First-principles data

According to r2SCAN0, beta-HfB2O5 has a volume per atom of 8.4 Å^3/atom. According to rev-vdW-DF2, rhombohedral Tl2O (thallium(I) oxide) (space group #166) has a lattice parameter a of 3.566 Å and a lattice parameter c of 38.419 Å. Measurements on it find a = 3.516, c = 37.84 Å (diffraction). According to HSE06+D3, cubic Li2O (lithium oxide) (space group #225) has a formation enthalpy of -2.07 eV atom⁻¹. When Li2O (Fm-3m) is measured, the formation enthalpy is -596 kJ/mol, or -2.06 eV/atom (298 K). At the PBE level, rock-salt PbSe (space group Fm-3m) shows a shear modulus (isotropic average) of 27.3 GPa, an effective isotropic Young modulus Y of 68.7 GPa, an effective isotropic Poisson ratio of 0.256, an elastic stiffness c11 of 116 GPa, an elastic stiffness c12 of 12.5 GPa and an elastic stiffness c13 of 12.5 GPa. Measurements on it find a shear modulus of 25.3 GPa (300 K, ultrasonic pulse-echo), a Young's modulus of 64.8 GPa, a Poisson's ratio of 0.28, a C11 of 123.7 GPa (rock salt, 298 K) and a C12 of 19.3 GPa (300 K). According to HSE06, rock-salt AgCl (space group Fm-3m) has a theoretical bandgap energy of 2.43 eV. As measured, it has a band gap of 3.2 eV (indirect). At the PBEsol level, CaCl2-type CaBr2 (space group Pnnm) shows a lattice parameter a of 6.512 Å, a unit-cell edge length b of 6.844 Å and a lattice parameter c of 4.297 Å. In experiments on it, a = 6.584, b = 6.871, c = 4.342 Å (diffraction, on the paper's own axes). According to r2SCAN+rVV10, Cs2Cd3Te4 (space group Ibam) has a formation enthalpy of -0.87 eV atom⁻¹. At the MS2 level, orthorhombic AgIO3 (silver iodate) (space group #29) shows a volume per atom of 15.4 Å^3/atom. Experimentally, it has a volume of 15.94 Å³/atom (diffraction). According to AM05, layered LiCoO2 (space group R-3m) (remark: without LO-TO splitting) has a highest optical phonon frequency at Γ of 582 cm-1. Measurements on LiCoO2 (R-3m) find a highest zone-centre phonon of 595 cm⁻¹ (rhombohedral layered, Raman spectroscopy). At the r2SCAN level, cubic tin telluride shows a volume per atom of 32.3 Å^3/atom. Experiment gives it a volume of 31.55 Å³/atom (diffraction). According to revPBE+D3, zinc aluminate spinel (space group #227) has an elastic stiffness c33 of 279 GPa, an elastic stiffness c44 of 138 GPa and an elastic stiffness c66 of 138 GPa. Measurements on it find a C44 of 139 GPa (spinel, single crystal, 298 K, Brillouin scattering). At the HSEsol level, K2Hg3Sn2S8 (space group Aea2) shows a formation enthalpy of -0.62 eV atom⁻¹. At the PET-OMATPES (a learned potential that was trained on r2SCAN), at its own relaxed structure and not DFT's level, L21 Pd2ZrSn shows a formation enthalpy of -0.76 eV atom⁻¹. At the HSE06+D3 level, rhombohedral titanium trifluoride (space group #167) shows a net magnetization of 0.25 μB/atom. According to BEEF-vdW, orthorhombic cesium lead bromide has a volume per atom of 43.2 Å^3/atom. When it is measured, the volume is 39.66 Å³/atom (293 K, diffraction). According to AM05, MgCu2-type NdPt2 has a volume per atom of 18.9 Å^3/atom. Experimentally, it has a volume of 18.98 Å³/atom (diffraction).